Simulation summary

crystal	space group	functional	result	experiment
Ca2RhNbO6	P21/c	r²SCAN	gap slope with pressure 11.7 meV/GPa; calculated gap slope with log volume -2.18 eV; calculated least direct gap slope with log volume -2.09 eV; hydrostatic bulk modulus 186 GPa	-
YMo16O44	P1	r2SCAN+U	gap slope with pressure 21.7 meV/GPa; calculated gap slope with log volume -0.73 eV; calculated least direct gap slope with log volume -0.55 eV; log moment slope with log volume 0.13; hydrostatic bulk modulus 33.8 GPa	-
Sr2GaNbO6	Fm-3m	r²SCAN	gap slope with pressure 15.0 meV/GPa; calculated gap slope with log volume -2.69 eV; calculated least direct gap slope with log volume -2.69 eV; hydrostatic bulk modulus 180 GPa	-
BaYCuS3	Cmcm	r²SCAN	gap slope with pressure -13.7 meV/GPa; calculated gap slope with log volume 0.79 eV; calculated least direct gap slope with log volume -0.03 eV; hydrostatic bulk modulus 58.0 GPa	-
CdCl2-type cadmium bromide	-	r2SCAN+rVV10	gap slope with pressure -42.6 meV/GPa; calculated gap slope with log volume 0.83 eV; hydrostatic bulk modulus 19.5 GPa	-
Y3AlO6	Cmc21	r²SCAN	gap slope with pressure 24.4 meV/GPa; calculated gap slope with log volume -3.70 eV; hydrostatic bulk modulus 151 GPa	-
Na3BeAlSi2O8	P21212	r²SCAN	gap slope with pressure 72.3 meV/GPa; calculated gap slope with log volume -5.79 eV; calculated least direct gap slope with log volume -5.79 eV; hydrostatic bulk modulus 80.1 GPa	-
Cs2NaMnF6	I4/mmm	r2SCAN+U	gap slope with pressure -23.0 meV/GPa; calculated gap slope with log volume 0.93 eV; calculated least direct gap slope with log volume 0.91 eV; log moment slope with log volume 0.03; hydrostatic bulk modulus 40.4 GPa	-
BaSb2S4	Cmcm	r2SCAN+rVV10	gap slope with pressure -54.2 meV/GPa; calculated gap slope with log volume 3.31 eV; calculated least direct gap slope with log volume 3.31 eV; hydrostatic bulk modulus 61.0 GPa	-
nickel tetrachloroaluminate	C2/c	r2SCAN+U+rVV10	gap slope with pressure -35.6 meV/GPa; calculated gap slope with log volume 0.41 eV; calculated least direct gap slope with log volume 0.14 eV; log moment slope with log volume 0.00; hydrostatic bulk modulus 11.4 GPa	-
BaBeAsH	P4/nmm	r²SCAN	gap slope with pressure -3.3 meV/GPa; calculated gap slope with log volume 0.17 eV; calculated least direct gap slope with log volume 0.07 eV; hydrostatic bulk modulus 52.5 GPa	-
sillenite bismuth silicon oxide	-	r²SCAN	gap slope with pressure -3.3 meV/GPa; calculated gap slope with log volume 0.21 eV; hydrostatic bulk modulus 64.2 GPa	bulk modulus 63 GPa (powder, synchrotron X-ray diffraction under pressure)